Calculated properties

Np2Ti2O5S2 (I4/mmm), 237Np Mössbauer spectrum / r2SCAN / δ(Np) relative to NpAl2 22 mm/s
Cs3SrPu2O9 (Cm) / r2SCAN / d_NN(Pu–O) 1.90 Å / d_NN(Sr–O) 2.43 Å / d_NN(Cs–O) 3.08 Å
Ni5CoS8 (F-43m) / r2SCAN / volume dependence of the magnetic moment, ∂ln m/∂ln V 4.22 / modulus of hydrostatic compression 91.6 GPa
CrFeNi3 (C2/m) / r2SCAN / volume per atom 11.3 Å3/atom
AgFeO3 (R-3) / r2SCAN / Curie temperature T_C 618 K / magnetic transition temperature (MFA) 710 K / Curie–Weiss temperature 710 K / magnon band width 172 meV
Tl2HgTcCl8 (P-1) / r²SCAN+rVV10 / effective mass of electrons 18.00 m₀
C8H12Cd2O11 (P-1) / r²SCAN+rVV10 / shear modulus 16.8 GPa / E-modulus 43.5 GPa / Poisson ratio 0.30 / density 2.85 g/cm³ / modulus of hydrostatic compression 30.4 GPa / universal anisotropy index A^U 2.3
Hf3N4 (R-3m) / r2SCAN / volume per atom 12.0 Å3/atom [observed: Hf3N4 (I-43d): volume = 10.75 Å³/atom (diffraction)]
Ca4LaIn5 (P4/mmm) / r2SCAN / volume per atom 28.8 Å3/atom
C2H7N3S (P21/c) / r²SCAN with spin–orbit coupling / valence-band spin splitting 0.00 meV / valence-band spin-splitting constant 0.00 eV Å / spin-splitting energy ΔE (CB) 0.00 meV / conduction-band spin-splitting coefficient α 0.00 eV Å
BiIrI6 (C2) / r²SCAN+rVV10 / V_zz(Bi) 10.3 ×10²¹ V/m² / η_Q(Bi) 0.09 / Bi quadrupolar coupling constant C_Q (absolute value) 105 MHz / highest pure quadrupole resonance frequency of bismuth 17.5 MHz
SmAuAs2 (Pnma) / r2SCAN / R at λ = 450 nm 50 % / R at λ = 550 nm 52 % / R at λ = 633 nm 49 % / R at λ = 650 nm 49 %
La2ZnS4 (Pnma) / r²SCAN+rVV10 / hole effective mass along [001] 1.2 m₀ / effective mass of holes in the a direction 2.5 m₀ / hole effective mass along the b axis 3.4 m₀
RhGaSb (F-43m) / r2SCAN / imaginary part of the interband dielectric function at 0.5 eV 21 / imaginary part of the interband dielectric function at 0.75 eV 20 / imaginary part of the interband dielectric function at 1 eV 19 / imaginary part of the interband dielectric function at 1.25 eV 19 / imaginary part of the interband dielectric function at 1.5 eV 16 / imaginary part of the interband dielectric function at 2 eV 14
ErCu4Au (F-43m) / r2SCAN / 11 component of the elastic stiffness tensor in Voigt notation 201 GPa / 12 component of the elastic stiffness tensor in Voigt notation 104 GPa / 44 component of the elastic stiffness tensor in Voigt notation 45.1 GPa
CaSn2S5 (Pmmn) / r²SCAN+rVV10 / volume per atom 26.8 Å3/atom
ScPdIn (P-62m) / r2SCAN / shear modulus 34.8 GPa / E-modulus 94.0 GPa / Poisson ratio 0.35 / density 7.61 g/cm³ / modulus of hydrostatic compression 102 GPa / universal anisotropy index A^U 0.68
La7Pt2Te2 (Imm2) / r2SCAN / mean Bader basin volume V_Bader of La 28.5 Å³ / mean Bader basin volume V_Bader of Pt 35.9 Å³ / mean Bader basin volume V_Bader of Te 41.6 Å³
Pd8InTe2 (C2/m) / r2SCAN / volume per atom 17.1 Å3/atom
CaLaAgSe2S (Cmcm) / r²SCAN+rVV10 / barycentre of the filled part of the Se 4p band referenced to the valence band edge E_v -1.94 eV / S 3p electron count per atom (filled states) 5.0 / barycentre of the filled part of the S 3p band referenced to the valence band edge E_v -2.70 eV
LiGe2MoO6 (C2/c) / r²SCAN+U shifted to the HSE06 gap / direct optical absorption onset E_onset at 1 μm⁻¹ 3.54 eV / calculated onset–gap separation (E_onset − E_gap) 0.74 eV / direct optical absorption onset E_onset at 10 μm⁻¹ 4.70 eV / direct absorption coefficient at 589 nm 0.00 per μm / ideal solar cell efficiency for a 0.5 μm thick absorber with direct absorption only 2.3 %
CrNi14Zn (P4/mmm) / r2SCAN / volume per atom 10.8 Å3/atom
Fe3Sn (I4/mmm) / r2SCAN / smallest iron–iron separation d_min 2.65 Å / d_NN(Fe–Sn) 2.65 Å
C4H6ON2S2 (P-1) / r²SCAN+rVV10 / d_NN(H–N) 1.03 Å / d_NN(C–H) 1.09 Å / d_NN(C–N) 1.30 Å / d_NN(C–O) 1.31 Å / d_NN(C–S) 1.67 Å
Ti9Co2Ru18B8 (P4/mbm) / r2SCAN / magnetization M 0.17 Bohr magnetons per atom
EuIr2Ge2 (I4/mmm) / r2SCAN / R at λ = 450 nm 38 % / R at λ = 550 nm 43 % / R at λ = 633 nm 47 % / R at λ = 650 nm 48 %
LaNi2Ir (R-3m) / r2SCAN / La 5d partial density of states at the Fermi level per eV per La atom 0.30 / La 4f partial density of states at the Fermi level per eV per La atom 0.025 / Ni 3d partial density of states at the Fermi level per eV per Ni atom 0.27 / Ir 5d partial density of states at the Fermi level per eV per Ir atom 0.29
Ni2Pt8Cu (C2/m) / r2SCAN / volume per atom 14.3 Å3/atom
NiRhPt6 (P4/mmm) / r²SCAN with spin–orbit coupling / magnetocrystalline anisotropy coefficient -3.14 MJ/m³ / E_MAE -1.2 meV per magnetic atom / spin magnetization 0.42 T
Sr3Cu4Au2 (C2/m) / r2SCAN / DOS at E_F with SOC 0.36 per eV per atom
Ca2Cu17 (R-3m) / r2SCAN / formation enthalpy -0.06 eV atom⁻¹
KFePO4 (P21/c) / r²SCAN+U / separation of the two highest valence bands in the VBM spin channel 0.00 eV / energy offset to the valence-band maximum of the other spin channel 0.20 eV